First-principles data

Compound	Symmetry	System	Method	Remark	Result	lab value
DyIr2Si2	I4/mmm	-	DFT-r2SCAN	-	energy of formation -1.18 eV/atom	-
Hf4SiC2	Cmcm	-	DFT (LDA)	-	density of states within about 0.4 eV of the Fermi level 0.419 states/eV per atom	-
Ba₄SiCl₄	C2/m	(110)-oriented surface, 13.2 Å film	DFT-PBEsol	-	electron affinity 2.16 eV	-
Al₂W₅Ti	P-4m2	-	BEEF-vdW	-	density of states within about 0.4 eV of the Fermi level 0.566 states/eV per atom	-
SbAlTe₃	P-1	(001)-oriented surface, 21.5 Å film	DFT (LDA)	doubtful: it includes the strain energy of another functional's geometry	surface energy 0.29 J/m2	-
Ni₂Co₅Rh	Pmmn	(100)-oriented surface, 4.0 Å film	DFT-PBEsol	-	net moment 1.40 μB/atom	-
GaCuBe₂S₄	I-42m	Ga-site Si (Si(Ga)), 1 in 4	PBEsol+D3	doubtful: it includes the strain energy of another functional's geometry	substitution energy 2.13 eV	-
CuTa₅	C2/m	(110)-oriented surface, 9.6 Å film	HSE12s	doubtful: it includes the strain energy of another functional's geometry	surface energy 2.86 J/m2	-
Li₂HCl	R-3m	-	HSE06@PBE	-	theoretical band gap 5.10 eV	-
HgCd₄S₄Te	Imm2	(100)-oriented surface, 8.5 Å film	DFT-r2SCAN	-	surface energy 0.34 J/m2	-
NiFr₂Cl₆	Fm-3m	-	DFT-r2SCAN	-	theoretical smallest direct gap 1.045 eV	-
InSbTe₂	R3m	(11-20)-oriented surface, 4.3 Å film	DFT-r2SCAN	-	theoretical band gap 1.41 eV	-
Zr6Bi2As	P31m	-	DFT-r2SCAN	-	density of states within about 0.4 eV of the Fermi level 0.770 states/eV per atom	-
Sr₂SbBr	R-3m	neutral vacancy on the Br sublattice (V(Br)), 28-atom cell	DFT-HSE06	doubtful	theoretical widest gap near the Fermi level 0.618 eV; net spin moment of the cell 1 μB	-
ZnScMg₂	I4/mmm	Sc-site La (La(Sc)), 1 in 10	DFT-r2SCAN	-	substitution energy 0.26 eV	-
RaMnSbF	P4/nmm	-	HSE03	not the ground state	net moment 1.21 μB/atom	-
CuSn2	Fm-3m	Sb substituting for Sn, 1 in 16	DFT-PBEsol	-	lattice constant a 6.400 Å; mean distance from the doped site to its 4 nearest neighbours 2.764 Å; change in volume per atom 0.177 %	-
Ag₆La₂Ca	P6/mmm	neutral vacancy on the Ag sublattice (V(Ag)), 27-atom cell, from the pure elements	DFT-PBEsol	-	defect formation energy 0.92 eV	-
Ti₃SiO₈	Immm	-	GW (G₀W₀@HSE06)	-	theoretical band gap 3.45 eV	-
melilite-type MnSr₂Ge₂O₇	-	O-site S (S(O)) (site 2 of 3), 1 in 28	PBE0	-	theoretical widest gap near the Fermi level 3.994 eV; theoretical gap between filled and empty levels 3.994 eV; net spin moment of the cell 20 μB; largest spin moment on one atom 4.256 μB	undoped MnSr2Ge2O7 (P-421m): band gap 3.5 eV (powder, diffuse reflectance)
Ga₆P₅Sb	Cm	Ga-site In (In(Ga)) (site 1 of 4), 1 in 18	TM	doubtful: it includes the strain energy of another functional's geometry	substitution energy 0.39 eV	-
Heusler GaCo₂Fe	-	Fe-site Al (Al(Fe)), 1 in 8	DFT-r2SCAN	-	substitution energy -0.08 eV	-
Ga₅Co₆Ge	Cmmm	-	PET-OMat-S (machine-learned potential)	-	energy of formation -0.24 eV/atom	-
Cs2TeCl4Br2	I4/mmm	(100) surface, 11.3 Å film	TASK	-	theoretical smallest direct gap 3.349 eV	-
Cu₂Ca₂PAs	P-6m2	(11-20)-oriented surface, 6.1 Å film	BEEF-vdW	-	ionization energy 4.41 eV	-
ZnMgC₂N₄	P2/m	-	vdW-DF2	-	volume 11.5 Å³/atom	-
Ru₂NbTi	P4/mmm	-	DFT-r2SCAN	-	lattice constant a 3.070 Å; lattice constant c 12.78 Å	-
SrMgZn	P-6m2	(11-20) surface, 9.6 Å film	DFT-HSE06	-	theoretical band gap 0.00 eV	-
WSn3S4Se4	R3m	Cl substituting for S (next to 3 Sn), 1 in 8	DFT-r2SCAN	-	substitution energy -1.33 eV	-
SnNiCuAg	P2₁/m	-	MACE-MPA-0 (machine-learned potential)	without LO-TO splitting	top optical phonon 192 cm-1	-
diiron silicide	P-3m1	Si-site Pb (Pb(Si)), 1 in 12	HSE12	-	density of states within about 0.4 eV of the Fermi level 0.278 states/eV per atom; spin polarisation near the Fermi level -44.31 %; net spin moment of the cell 59.6 μB; largest spin moment on one atom 3.120 μB	-
NbTe5	Cmcm	-	mBEEF	-	density of states within about 0.4 eV of the Fermi level 0.438 states/eV per atom	-